Computed values

We ran r²SCANh on In2CuAuO4 (P-6m2, hexagonal) (under an applied pressure of 4 GPa) and found that its calculated band gap is 1.30 eV. When ZnCa2Sr3N3Cl3 (Cm, monoclinic) is calculated with PET-MAD-S 1.6+D3(BJ) (machine-learned potential), the formation energy per atom is -1.65 eV/atom. When Cs2H2FCl3 (Fmm2, orthorhombic) (-2.4% axial strain in the [100] direction) is calculated with LDA, the mean atomic volume is 24.8 Å³ per atom. When Al5N3O3 (Pmm2, orthorhombic) is calculated with MACE-MPA-0 (machine-learned potential), the formation energy per atom is -2.15 eV/atom. When MoPt (P21/m) is calculated with r2SCAN, the mean atomic volume is 15.4 Å³ per atom. We ran r2SCAN on In4BP5 (I-4m2, tetragonal) (remark: doubtful) and found that its electron effective mass is 0.16 m₀. When In4C3 (R-3m, rhombohedral) is calculated with PBEsol, the mean atomic volume is 16.7 Å³ per atom. When CrVB2 (Amm2, orthorhombic) (under an applied pressure of 5 GPa) is calculated with HSE06 (remark: without LO-TO splitting), the highest-frequency Γ mode without LO–TO splitting is 818 cm-1. We ran HSE12s+SOC on Ag2BaGe2 (I4/mmm, tetragonal) and found that its calculated band gap is 0.00 eV. When AgCsC2 (P4/mmm, tetragonal) is calculated with HSE06 (remark: doubtful; without LO-TO splitting), the highest-frequency Γ mode without LO–TO splitting is 2044 cm-1. When AgCsC2 (P42/mmc) is measured, the highest zone-centre phonon is 1965 cm⁻¹ (powder, Raman). When Sr4Zr3PbO12 (P-1) is calculated with r2SCAN, the formation energy per atom is -3.18 eV/atom. When YGaK2O4 (P2/m, monoclinic) is calculated with HSE06, the calculated band gap is 4.18 eV. We ran LDA on MgGeN2 (R-3m, rhombohedral) (remark: doubtful: it includes the strain energy of another functional's geometry) and found that its formation energy per atom is -0.02 eV/atom. When Cu2SrGeS3Se (P1, triclinic) is calculated with PET-OMat-S+D3(BJ) (machine-learned potential), the Debye temperature derived from elastic moduli is 248.9 K. When GaPtNb (F-43m, cubic) is calculated with vdW-DF3-opt1, the νH is 0.332, the polycrystalline longitudinal sound velocity is 4.957 km s⁻¹, the S-wave velocity of the polycrystalline material is 2.489 km s⁻¹ and the Debye temperature derived from elastic moduli is 316.5 K. We ran r2SCAN on Be3CdTe4 (P-43m) (on the lattice of Be3ZnTe4) and found that its calculated min. direct gap is 2.172 eV. When TlLiK2I4 (P2/m, monoclinic) is calculated with PBEsol (remark: without LO-TO splitting), the highest-frequency Γ mode without LO–TO splitting is 160 cm-1. We ran LDA on Zn2PtHf (F-43m, cubic) and found that its average DOS within approximately ±0.2 eV of the Fermi level is 0.386 states/eV per atom, its mean Fermi velocity ⟨vF⟩ is 4.217 10⁵ m/s, its polycrystalline shear modulus in the Voigt-Reuss-Hill approximation is 23.20 GPa, its Young's modulus (Voigt–Reuss–Hill average) is 66.61 GPa, its C11 is 176.2 GPa and its C12 is 169.3 GPa. When PtPdBa2Te2 (Pc, monoclinic) is calculated with SevenNet-l3i5 (machine-learned potential), the formation energy per atom is -1.19 eV/atom. We ran LDA on Ga4GeO4 (I-4, tetragonal) and found that its calculated min. direct gap is 0.882 eV. We ran r2SCAN on AgRh2Y3 (P4/mmm, tetragonal) ((001) biaxial strain, ε = +1.5%) and found that its half-trace of the in-plane stress tensor (compression negative) is 1.665 GPa. We ran PBEsol on RhIrBaC2 (I-4m2, tetragonal) (lattice fixed to that of BaIrRhB2) (remark: doubtful) and found that its out-of-plane (c-axis) ρλ product is 25.99 10⁻¹⁶ Ω m². When GaNiPdZr (F-43m, cubic) is calculated with r2SCAN, the ρ is 8.850 g/cc, the average nearest-neighbor distance ⟨dNN⟩ is 2.708 Å, the a is 6.255 Å and the average Ga-site bond length (8 nearest neighbors) is 2.708 Å. When TaRhFe (P63/mmc) is calculated with PBEsol, the C33 is 516.9 GPa, the C44 is 66.79 GPa, the νH is 0.323, the polycrystalline longitudinal sound velocity is 5.484 km s⁻¹, the S-wave velocity of the polycrystalline material is 2.803 km s⁻¹ and the Debye temperature derived from elastic moduli is 392.5 K. When MnHfF6 (R-3) is calculated with HSE06+BSE, the binding energy Eb of the lowest-energy direct exciton is 2.210 eV and the refractive index at 589 nm including excitonic effects is 1.435. When alpha-Ti3Au (Pm-3m, cubic) is calculated with SCAN, the average DOS within approximately ±0.2 eV of the Fermi level is 1.408 states/eV per atom and the mean Fermi velocity ⟨vF⟩ is 2.060 10⁵ m/s. When CdCuOS (P4/nmm) (+0.75% biaxial strain in the (100) plane) is calculated with PBEsol, the frequency of the lowest Γ-point optical mode (negative values denote imaginary frequencies) is 25.49 cm-1. When ZrAuZn4 (P6/mmm) (+1.6% biaxial strain in the (11-20) plane, other dimensions held) is calculated with PBEsol, the frequency of the lowest Γ-point optical mode (negative values denote imaginary frequencies) is 65.13 cm-1. When Al3NiLa (I-4m2, tetragonal) is calculated with r2SCAN, the mean atomic volume is 19.5 Å³ per atom. We ran rev-vdW-DF2 on SnSH2 (Cm, monoclinic) and found that its frequency of the lowest Γ-point optical mode (negative values denote imaginary frequencies) is 40.19 cm-1. We ran r2SCAN on ScLaNa2SeS3 (Pm, monoclinic) and found that its a is 7.021 Å, its lattice parameter b is 4.037 Å, its lattice parameter c is 7.090 Å, its ρ is 3.559 g/cc, its average nearest-neighbor distance ⟨dNN⟩ is 2.752 Å and its angle between the a and c axes of the conventional cell is 109.9 deg. We ran r2SCAN on GaPdIr2 (P4/mmm, tetragonal) (remark: without LO-TO splitting) and found that its highest-frequency Γ mode without LO–TO splitting is 235 cm-1.